Computed values

| Crystal | Symmetry | Functional | Average volume per atom [Å³/atom] | expt. |
|---|---|---|---|---|
| hcp Hf | P6_3/mmc | PBE+D3 | 21.8 | volume = 22.35 Å³/atom (diffraction) |